We ran DFT-r2SCAN on Mo2W3 [Fmmm] and found that its volume is 16 Å³/atom. When In4GeS3 [Pmmn] is calculated with r2SCAN+rVV10, the volume is 25 Å³/atom. When Ni3Sc2Ge2 [Cm] is calculated with DFT-r2SCAN, the volume is 15 Å³/atom. When Sc2Bi2Sb2Te9 [Cm] is calculated with MACE-MPA-0+D3(BJ) (machine-learned potential), the volume is 32 Å³/atom. When BiHg3I3 [Pm] is calculated with DFT-r2SCAN, the volume is 41 Å³/atom. When Ge3Si2C [P3m1] is calculated with DFT-r2SCAN, the volume is 18 Å³/atom. We ran DFT-PBEsol on CuAu3Mg4 [R-3m] and found that its volume is 17 Å³/atom. When CrMoP4 [Cm] is calculated with DFT-PBEsol, the volume is 13 Å³/atom. When Ni3Sb [Pm-3m] is calculated with SG4, the volume is 12 Å³/atom. In the lab, Ni3Sb (Pmmn) shows a volume of 13.02 Å³/atom (diffraction). When Pt4CoFe5 [Pmmm] is calculated with DFT-r2SCAN, the volume is 13 Å³/atom. We ran PET-OMAD-S (machine-learned potential) on GaRuCa2 [R3m] and found that its volume is 28 Å³/atom. When Co2MgCa2 [C2/m] is calculated with HISS (remark: doubtful), the volume is 25 Å³/atom. We ran HSE06+D3 on TiZr2Se6 [C2/m] and found that its volume is 25 Å³/atom. When Cu4Y [I4/mmm] is calculated with DFT-r2SCAN, the volume is 15 Å³/atom. We ran DFT-PBEsol on Ru2NiCu5 [P3m1] and found that its volume is 12 Å³/atom. When GaIn3Rh4Zr4 [Imm2] is calculated with DFT-r2SCAN, the volume is 18 Å³/atom. We ran DFT-PBEsol on Cu3AgRu2 [Pm] and found that its volume is 13 Å³/atom. When AgPd3Hf2 [P4mm] is calculated with DFT-r2SCAN, the volume is 17 Å³/atom. When ZnCuHf [P-6m2] is calculated with DFT-r2SCAN, the volume is 16 Å³/atom. We ran DFT-r2SCAN on Au4Pd3Y [I4/mmm] and found that its volume is 17 Å³/atom. We ran DFT-PBEsol on BiScCd [P4/nmm] and found that its volume is 25 Å³/atom. We ran DFT-PBEsol on hexagonal zinc telluride [P63mc] and found that its volume is 28 Å³/atom. Experimentally, it has a volume of 27.59 Å³/atom (diffraction). We ran DFT-r2SCAN on Al4NiSc2Si2 [I4/mmm] and found that its volume is 16 Å³/atom. When Pd2Ni6PtFeMn2 [P1] is calculated with DFT-PBEsol, the volume is 12 Å³/atom.